Simulation summary

Compound & Space group & Case & Theory & Remark & Result & lab value \\
\hline
Al$_3$Ni$_3$Ru$_2$Si$_2$ & Amm2, #38 & - & MVS & - & density of states within about 0.2 eV of the Fermi energy 0.293 states/eV per atom & - \\
MnCo2Ni & I-4m2 & - & HSE12 & - & density of states within about 0.2 eV of the Fermi energy 0.306 states/eV per atom; DOS spin polarization near E$_F$ -38.14 %; maximum spin magnetic moment on a single atom 3.677 μB & - \\
FrCsAu6Se4 & C2/m & +0.8% biaxial strain in the (010) plane & HSE & - & calculated smallest valence-to-conduction band gap at the same k-point 2.980 eV; E$_{strain}$ 0.063 meV/atom; average in-plane normal stress (+ tensile, − compressive) 0.105 GPa & - \\
Li$_3$S$_3$TeV & R3m, #160 & - & HSE & - & m$_e$* 2.07 m0 & - \\
Br$_3$CdLi & C2/m, #12 & - & PET-MAD-S 1.6+D3(BJ) (machine-learned potential) & - & formation energy -1.4 eV/atom & - \\
WPdNi6 & P4/mmm & - & r²SCAN & - & calculated E$_{gap}$ 0.0 eV & - \\
Bi$_2$WO$_6$ (bismuth tungstate) & C2/m, #12 & - & DD-RSH-CAM & - & calculated smallest valence-to-conduction band gap at the same k-point 3.693 eV & - \\
Co5Si3 & Cmmm & - & SevenNet-l3i5 (machine-learned potential) & without LO-TO splitting & highest optical phonon frequency at Γ 465 1/cm & - \\
CdPbRb$_2$Te$_4$ & I$\bar{4}$2m, #121 & - & HSE & - & volume per atom 38 Å^3/atom & - \\
Hf2MnIn & P4/mmm & - & RPA@PBEsol & doubtful: it includes the strain energy of another functional's geometry & formation energy -0.2 eV/atom & - \\
IrNiZr$_2$ & Amm2, #38 & - & r²SCAN & - & D$_{calc}$ 10.21 g/cm^3; nearest-neighbor distance averaged over all atoms 2.722 Å; cell length a 4.184 Å; b 3.344 Å; lattice parameter c 10.07 Å; ⟨d⟩ from the Ir site to its 9 NNs 2.759 Å & - \\
BaLi$_2$O$_2$ & I4$_1$/amd, #141 & - & WC & - & directionally averaged hole effective mass (harmonic mean) 1.066 m0; G$_{Hill}$ 30.25 GPa; Hill-averaged Young's modulus 78.59 GPa; C$_{11}$ 108.5 GPa; C$_{12}$ 23.65 GPa & - \\
LaMnIn5 & P4/mmm & -0.5% biaxial strain in the (100) plane & WC & - & net magnetic moment μ 0.4 μ_B/atom & - \\
S$_7$TeVW$_3$ & P3m1, #156 & ferromagnetic configuration & r²SCAN+D3(BJ) & - & density of states within about 0.4 eV of the Fermi energy 0.117 states/eV per atom; DOS spin polarization near E$_F$ -49.42 %; maximum spin magnetic moment on a single atom 0.894 μB & - \\
GeSi$_3$Sn$_6$ & R3m, #160 & biaxially strained by +3% in the (0001) plane, cell otherwise fixed & GGA-PBEsol & doubtful: the k-mesh, or the interpolation on it, may be too coarse & density of states within about 0.2 eV of the Fermi energy 0.102 states/eV per atom & - \\
YCoZn4 & F-43m & - & r²SCAN+rVV10 & - & formation energy -0.2 eV/atom & - \\
InPd$_2$Ti & P4/mmm, #123 & - & r²SCAN+SOC & - & density of states within about 0.2 eV of the Fermi energy 0.552 states/eV per atom; mean Fermi velocity ⟨v$_F$⟩ 3.627 10⁵ m/s & - \\
NaIn3Sb2Te2 & P-4m2 & - & GGA-PBEsol & - & G$_{Hill}$ 8.63 GPa; Hill-averaged Young's modulus 23.67 GPa; C$_{11}$ 55.77 GPa; C$_{12}$ 13.89 GPa; C$_{13}$ 23.21 GPa; C$_{33}$ 42.53 GPa & - \\
C$_{18}$H$_{12}$N$_4$ & P$\bar{1}$, #2 & - & r²SCAN+D3(BJ) & - & cell length a 6.346 Å; b 7.504 Å; lattice parameter c 8.044 Å; D$_{calc}$ 1.320 g/cm^3; nearest-neighbor distance averaged over all atoms 1.141 Å & a = 6.389, b = 7.608, c = 8.311 Å (single crystal, 295 K, single-crystal X-ray diffraction, on the paper's own axes) \\
GeIrPtSi & Pm, #6 & biaxial ε$_∥$ = -0.75%, (010) plane & rev-vdW-DF2 & - & calculated E$_{gap}$ 0.0 eV & - \\
Hf$_4$MoPb$_2$W & P4/mmm, #123 & biaxial ε$_∥$ = +3%, (100) plane & rMS-RPBEl & - & density of states within about 0.2 eV of the Fermi energy 0.503 states/eV per atom & - \\
F$_6$MgMn & Fm$\bar{3}$m, #225 & all spins aligned parallel & optPBE-vdW & - & maximum spin magnetic moment on a single atom 2.636 μB & - \\
TiSi (titanium monosilicide) & Cmmm, #65 & - & r²SCAN & - & lowest q = 0 optical phonon frequency ν$_{opt}$ (minus sign if imaginary) 149.0 1/cm & - \\
InPd$_5$ & Cmmm, #65 & - & GGA-PBEsol & - & density of states within about 0.2 eV of the Fermi energy 0.916 states/eV per atom & - \\